Computed values

Nb3NiSi4 (space group Pm) | revPBE | calculated band gap 0.00 eV
KGaF4 (space group I4/mcm) | HSE06@PBE | calculated band gap 6.93 eV
YBa2NbO6 (space group P4/mmm) | GGA-PBE | calculated band gap 0.27 eV [lab value: YBa2NbO6 (Fm-3m): band gap = 3.8 eV (powder, diffuse reflectance)]
wurtzite AlSb, +4.5% shear deformation between [1-100] and [0001] | LDA | calculated band gap 0.93 eV [lab value: unstrained AlSb (F-43m): band gap = 1.62 eV (300 K)]
BAl2N3 (space group P3m1) | GW (G₀W₀@PBEsol) | calculated band gap 4.48 eV
HgSbSeS2, two-dimensional (2D) nanosheet, +1.6% equibiaxial in-plane strain | LDA | calculated band gap 1.00 eV
ScPb2NbO6 (space group Pmm2) | HSE | calculated band gap 3.45 eV [lab value: ScPb2NbO6 (alloy, Pm-3m): band gap = 3.2 eV (optical absorption edge)]
W3Mn (space group Pm-3n), at the lattice parameters of W3Re | GGA-PBEsol | calculated band gap 0.00 eV
LiAuO (space group C2/c), at 2.5 GPa | GGA-PBEsol | calculated band gap 0.35 eV
Sn2SiGeO8 (space group Pmmm), +2% biaxial strain in the (001) plane, other dimensions held | GGA-PBEsol | calculated band gap 0.63 eV
calcite-type ScBO3 (space group R-3c), +3.6% biaxial strain in the (0001) plane | LDA | calculated band gap 3.70 eV
As2SeS2, two-dimensional (2D) nanosheet, +2% equibiaxial in-plane strain | HSE | calculated band gap 2.98 eV
PdSe (space group Fm-3m) | GGA-PBE | calculated band gap 0.00 eV [lab value: PdSe (P42/m): band gap = 0.2 eV (thermal gap)]
La2ReO5 (space group P4/n) | HSE | calculated band gap 2.00 eV
chalcopyrite AgGaS2, relaxed from the Cc phase | HSE06@PBE | calculated band gap 2.03 eV [lab value: band gap = 2.68 eV (chalcopyrite)]
GaAl2B3N6 (space group P3m1), +3% shear strain between [11-20] and [1-100] | GGA-PBEsol | calculated band gap 3.29 eV
ordered Sn0.75Ge0.25O (space group Cm) | PBE0@PBE | calculated band gap 2.77 eV
ZrSiO4 (space group Pmmm) | HSE06@PBE | calculated band gap 3.42 eV [lab value: ZrSiO4 (phase not stated): band gap = 6.5 eV (approximate)]
LaH2F (space group P6/mmm), uniaxially strained by -0.8% along [11-20] | WC | calculated band gap 2.41 eV
HfSiO4 (space group Pmmm), at 5 GPa | HSE06@PBE | calculated band gap 3.92 eV [lab value: HfSiO4 (amorphous) at ambient pressure: band gap = 6.0 eV]
Nb2O5 (space group Pbam) | HSE06@PBE | calculated band gap 4.48 eV [lab value: Nb2O5 (phase not stated): band gap = 3.4 eV (n-type)]
SrSnHfTiO6 (space group F-43m) | r2SCAN+rVV10 | calculated band gap 2.69 eV
KZnP (space group P63/mmc), under biaxial strain of -1% in the (0001) plane | revPBE | calculated band gap 0.85 eV
Cu6SbAsS8 (space group Pm), under biaxial strain of +1.2% in the (100) plane | LDA | calculated band gap 0.00 eV